{"formula": "tetragonal ScTa3Nb4", "sg": "P4/mmm", "xc": "r²SCAN", "mean density of states in a window of roughly ±0.2 eV centred on EF [states/eV per atom]": 1.432}
{"formula": "orthorhombic Nb5Pt3", "sg": "Cmmm", "xc": "optB88-vdW", "volume per atom [Å3/atom]": 17.2}
{"formula": "tetragonal PdRh3", "sg": "P4/mmm", "xc": "MS2", "remark": "doubtful: it includes the strain energy of another functional's geometry", "E_f [eV atom⁻¹]": 0.05}
{"formula": "tetragonal ordered Ba0.5Sr0.5GaGe", "sg": "P4mm", "xc": "SevenNet-0 (machine-learned potential)", "wavenumber of the lowest-lying optical phonon at the Brillouin zone centre (negative if imaginary) [cm^-1]": 21.55}
{"formula": "trigonal Sr2Au", "sg": "P-3m1", "xc": "r2SCAN+SOC", "calculated band gap [eV]": 0.00}
{"formula": "rhombohedral CsNa2BiBr6", "sg": "R3", "case": "+2.4% biaxial strain parallel to (0001)", "xc": "PET-OMat-S (machine-learned potential)", "volume per atom [Å3/atom]": 38.4}
{"formula": "orthorhombic Sr3PbO4", "sg": "Amm2", "xc": "r2SCAN+rVV10", "hole conductivity effective mass (directional harmonic mean) [m_e]": 0.310, "highest zone-center phonon frequency of the computed cell [cm^-1]": 292.4}
{"formula": "cubic LaAg2Al", "sg": "Fm-3m", "xc": "r²SCAN", "volume per atom [Å3/atom]": 22.1}
{"formula": "rhombohedral ordered CaS0.5Se0.5", "sg": "R3m", "xc": "PBEsol", "volume per atom [Å3/atom]": 24.0}
{"formula": "HgInSbSe", "sg": "R3m", "xc": "vdW-DF3-opt2", "calculated band gap [eV]": 0.00}
{"formula": "tetragonal InGaSbN", "sg": "P4/nmm", "xc": "PET-MAD-S 1.6 (machine-learned potential)", "remark": "doubtful: it relaxed to a cell whose proportions differ from the given one's by over 8%", "volume per atom [Å3/atom]": 19.6}
{"formula": "cubic In4Au4BiSb3", "sg": "P-43m", "xc": "PBEsol", "remark": "doubtful", "mean density of states in a window of roughly ±0.4 eV centred on EF [states/eV per atom]": 0.536}
{"formula": "monoclinic ScIn2S4Br", "sg": "C2/m", "xc": "HSE06", "E_f [eV atom⁻¹]": -0.98}
{"formula": "rhombohedral ordered YSc0.5Ga0.5N2", "sg": "R3m", "xc": "PBEsol", "wavenumber of the lowest-lying optical phonon at the Brillouin zone centre (negative if imaginary) [cm^-1]": 77.87, "direction-averaged optical dielectric constant": 10.67, "κl,avg (300 K) [W/mK]": 3.567, "basal-plane (⊥ c) lattice thermal conductivity at T = 300 K [W/mK]": 4.279, "directionally averaged lattice thermal conductivity at 300 K without isotope scattering [W/mK]": 3.570, "polarization-averaged long-wavelength refractive index": 3.266}
{"formula": "tetragonal Mo8Pd", "sg": "I4/mmm", "case": "fixed Nb8Pd cell", "xc": "PBEsol", "mean density of states in a window of roughly ±0.2 eV centred on EF [states/eV per atom]": 1.046}
{"formula": "aluminium arsenide", "xc": "AFQMC", "volume per atom [Å3/atom]": 22.9, "lab value": "volume 22.67 Å³/atom (diffraction)"}